Q: What does r2SCAN give for tetragonal ScInN₂ (space group P4/mmm, tetragonal)?
A: The computed E_g is 1.0 eV.

Task: estimate the GFN1-xTB (tight binding) result for monoclinic Ge₅Si₃ (space group Cm, monoclinic) (uniaxial [100] strain of +1.5%).
Answer: strain energy per atom 1.821 meV per atom and applied uniaxial stress (σ > 0 for tension) 1.653 GPa

Task: estimate the optB88-vdW result for AuGaSeTe (space group P4/mmm).
Answer: mean carrier speed at the Fermi energy 7.078 10⁵ m/s

Task: estimate the r2SCAN result for tetragonal ZnGeAl (space group P4mm, tetragonal) (remark: doubtful: it includes the strain energy of another functional's geometry).
Answer: ΔH_f 0.3 eV atom⁻¹

Q: What does r2SCAN give for zincblende chromium(II) selenide?
A: The density of electronic states g(E) within roughly 0.2 eV on either side of the Fermi level is 0.638 states/eV per atom, the mean carrier speed at the Fermi energy is 4.579 10⁵ m/s, the electron spin polarization in an energy window around E_F is 100 % and the highest spin magnetic moment among all atomic sites is 3.873 Bohr magnetons.
When CrSe (P63/mmc) is measured, the ordered moment is 2.9 μB (powder, for Cr, in the basal plane, neutron diffraction).

Q: What does mBJ give for rhombohedral CdMn₃Te₄ (space group R3m, rhombohedral)?
A: The highest spin magnetic moment among all atomic sites is 4.451 Bohr magnetons.

Q: What does PBEsol give for orthorhombic TiNbSi₂ (space group Cmmm, orthorhombic) ((001) plane strained biaxially by +2.4%)?
A: The lattice parameter a is 3.620 Å, the b lattice parameter is 4.592 Å, the length of lattice vector c is 7.345 Å, the calculated density is 5.357 g/cm³, the mean NN distance is 2.561 Å and the min. Si–1NN distance is 2.544 Å.

Task: estimate the r2SCAN result for monoclinic TiRuO₄ (space group P2₁/c, monoclinic) ((010) plane strained biaxially by +3%).
Answer: density of electronic states g(E) within roughly 0.4 eV on either side of the Fermi level 0.373 states/eV per atom, electron spin polarization in an energy window around E_F -78.18 % and highest spin magnetic moment among all atomic sites 1.145 Bohr magnetons

Task: estimate the GW (G0W0@PBE) result for hexagonal WMoSe₄ (space group P6̄m2, hexagonal) (uniaxial [0001] strain of -1.5%).
Answer: computed E_g 1.1 eV
Experimentally, Mo0.5W0.5Se2 (monolayer, P63/mmc) has an optical gap of 1.57 eV (monolayer, 300 K, photoluminescence).

Q: What does PBE give for triclinic ZrHfTi₂O₈ (space group P1̄, triclinic)?
A: The V/N is 12 Å3/atom.

Q: What does PBE+D3 give for cubic CsK₃Cl₄ (space group Pm3̄m, cubic) ((001) plane strained biaxially by +1.6%) (remark: doubtful)?
A: The computed minimum direct energy gap is 4.715 eV.

Q: What does MACE-MPA-0 (machine-learned potential) give for trigonal Lu₂YSc₃O₉ (space group P3m1, trigonal)?
A: The ΔH_f is -3.6 eV atom⁻¹.

Q: What does WC give for a 2D sheet of PbSnO₂ (ε_biax = +1.6% in plane) (remark: doubtful)?
A: The electron band mass is 0.78 m₀.

Q: What does PET-MAD-S 1.6 (machine-learned potential) give for monoclinic Y₅InN₆ (space group P2/m, monoclinic)?
A: The bulk elastic modulus is 156 GPa.

Q: What does PBEsol give for wurtzite gallium phosphide (space group P6₃mc, hexagonal)?
A: The electron band mass is 0.18 m₀.
Experiment gives GaP (F-43m) an electron mass of 0.25 m_e (n-type, cyclotron mass, B along [100], pulsed-field cyclotron resonance).

Q: What does PBEsol give for tetragonal Cu₃In₂GaSe₆ (space group P4̄m2, tetragonal) ((001) plane strained biaxially by -1%)?
A: The strain energy per atom is 1.098 meV per atom and the average in-plane stress (tensile positive) is -0.717 GPa.

Q: What does SevenNet-0 (machine-learned potential) give for monoclinic CaZrPd₄P₄ (space group C2/m, monoclinic) (remark: doubtful: it relaxed to a cell whose proportions differ from the given one's by over 8%; without LO-TO splitting)?
A: The top zone-centre optical mode is 392 cm⁻¹.

Task: estimate the PBEsol result for rutile-type zirconia.
Answer: ΔE vs. fluorite phase 28.45 meV per atom

Q: What does MACE-MPA-0 (machine-learned potential) give for hexagonal close-packed iridium (remark: without LO-TO splitting)?
A: The top zone-centre optical mode is 178 cm⁻¹.

Task: estimate the rigid-ion Morse (force field) result for orthorhombic lithium metagermanate (space group Cmc2₁, orthorhombic) ((010) plane strained biaxially by +0.5%).
Answer: V/N 11 Å3/atom
When unstrained Li2GeO3 (Cmc21) is measured, the volume is 10.66 Å³/atom (diffraction).

Task: estimate the PW91 result for PbSi2C3 (space group P3m1).
Answer: isotropic shear modulus μ (Hill approximation) 111.9 GPa, Young's modulus E in the Hill approximation 268.0 GPa, single-crystal elastic constant C11 318.6 GPa, single-crystal elastic constant C12 70.19 GPa and single-crystal elastic constant C13 47.66 GPa

Task: estimate the PBE result for tetragonal PbSnO₂S (space group P4/mmm, tetragonal).
Answer: lowest optical phonon frequency at Γ (imaginary shown as negative) -145.2 cm⁻¹

Q: What does PBEsol give for rhombohedral scandium oxide (space group R3̄c, rhombohedral) (uniaxial [11̄00] strain of -1%)?
A: The mean transverse strain ε_trans is 0.343 %.

Q: What does rigid-ion Morse (force field) give for tetragonal barium titanate (space group P4mm, tetragonal) (remark: doubtful)?
A: The bulk elastic modulus is 163 GPa.
In the lab, it shows a bulk modulus of 168 GPa (tetragonal, single crystal, 298 K, Reuss value from single-crystal elastic constants).